Calculated properties

Calculations on ScAlO3 (space group I4/mcm) with MACE-MPA-0+D3(BJ) (machine-learned potential) yield a volume per atom of 9 Å³ per atom. In experiments on ScAlO3 (Pnma), the volume is 9.30 Å³/atom (293 K, diffraction). With PBE+D3(BJ), we obtain for CuMgO2 (copper magnesium oxide) (space group P-6m2) a volume per atom of 13 Å³ per atom. Calculations on L11 PtCu (space group R-3m) (at 12 GPa) with r2SCAN yield a volume per atom of 13 Å³ per atom. Calculations on SnC (tin carbide) (space group P63mc) with PBE yield a volume per atom of 16 Å³ per atom. Calculations on La3TiAl2O9 (space group P4/mmm) (+2% biaxial strain in the (001) plane) with PET-OMat-S (machine-learned potential) yield a volume per atom of 12 Å³ per atom. Calculations on ordered Si0.75Sn0.25 (space group P-4m2) with PET-OMAD-S (machine-learned potential) yield a volume per atom of 23 Å³ per atom. Calculations on Mn2PCl (space group P3m1) with PET-OMat-S (machine-learned potential) (remark: not the ground state) yield a volume per atom of 16 Å³ per atom. Calculations on ordered CuS0.5Se0.5 (space group P-6m2) with MACE-MPA-0 (machine-learned potential) yield a volume per atom of 16 Å³ per atom. Calculations on ordered TiSi0.5Ge0.5 (space group Pmmm) (-1.2% biaxial strain parallel to (100)) with PBE yield a volume per atom of 15 Å³ per atom. With PBE, we obtain for VWO5 (space group I4mm) (at 3 GPa) a volume per atom of 17 Å³ per atom. Calculations on YLuAl2O6 (space group P-3m1) with LDA yield a volume per atom of 11 Å³ per atom. With r2SCAN, we obtain for Si3C (space group P-4m2) (+2.4% biaxial strain in the (001) plane) a volume per atom of 15 Å³ per atom. With rVV10, we obtain for 2H-WSe2 (space group P63/mmc) a volume per atom of 21 Å³ per atom. When it is measured, the volume is 20.15 Å³/atom (diffraction). Calculations on PbO (space group Pmn21) with PBE+D3(BJ) yield a volume per atom of 19 Å³ per atom. In experiments on PbO (P4/nmm), the volume is 19.63 Å³/atom (78 K, diffraction). With PBE+D3(BJ), we obtain for AlB2As3 (space group P-6m2) (at 0.5 GPa) a volume per atom of 17 Å³ per atom. With vdW-DF, we obtain for HfZr2TiS8 (hafnium zirconium titanium sulfide) (space group Amm2) (remark: doubtful: it relaxed to a cell whose proportions differ from the given one's by over 8%) a volume per atom of 25 Å³ per atom. With PBE, we obtain for Ta2O5 (tantalum oxide) (space group Cmmm) a volume per atom of 14 Å³ per atom. When Ta2O5 (Pmmm) is measured, the volume is 12.73 Å³/atom (diffraction). With PET-MAD-S 1.6 (machine-learned potential), we obtain for Cs2PbO3 (cesium lead oxide) (space group Cmc21) (P = 2 GPa) (remark: doubtful) a volume per atom of 22 Å³ per atom. Calculations on SnPbGe2 (tin lead germanide) (space group P-4m2) with PBE yield a volume per atom of 32 Å³ per atom. Calculations on cubic perovskite NiKF3 (space group Pm-3m) (+1.2% [110] uniaxial strain) with PBE yield a volume per atom of 13 Å³ per atom. With PET-OMat-S (machine-learned potential), we obtain for Zr2VCN2 (space group Immm) a volume per atom of 11 Å³ per atom. Calculations on Sn4Ge3C (space group P-43m) with RPBE yield a volume per atom of 27 Å³ per atom. Calculations on SbNbAs2F2 (space group P-6m2) with PBE+D3(BJ) yield a volume per atom of 18 Å³ per atom. Calculations on GaN (gallium nitride) (space group P63/mmc) (P = 2 GPa) with rev-vdW-DF2 yield a volume per atom of 15 Å³ per atom. When GaN (P63mc) at ambient pressure is measured, the volume is 11.52 Å³/atom (diffraction). With PBE, we obtain for CuAuO2 (copper gold oxide) (space group R-3m) (P = 6 GPa) a volume per atom of 12 Å³ per atom. With PBE, we obtain for Pb2ZrHfO6 (space group P4mm) (+0.5% biaxial strain in the (001) plane) a volume per atom of 15 Å³ per atom. Calculations on ZrNbCN (space group P4/mmm) with PET-OMat-S (machine-learned potential) yield a volume per atom of 12 Å³ per atom. With PBEsol, we obtain for LiAuF6 (lithium gold fluoride) (space group R-3) (+1.6% biaxial strain parallel to (0001)) (remark: doubtful) a volume per atom of 13 Å³ per atom. With PET-OMat-S (machine-learned potential), we obtain for MnPtAgGe (space group F-43m) a volume per atom of 16 Å³ per atom. With PBE+D3(BJ), we obtain for CuPO2H2 (space group C2/m) a volume per atom of 11 Å³ per atom. With Stillinger-Weber (force field), we obtain for Hg4ZnS5 (space group R3m) a volume per atom of 24 Å³ per atom. With CHGNet 0.3.0 (machine-learned potential), we obtain for MnP-type NiGe (+0.8% [100] uniaxial strain) a volume per atom of 14 Å³ per atom. As measured, unstrained NiGe (Pnma) has a volume of 13.40 Å³/atom (diffraction).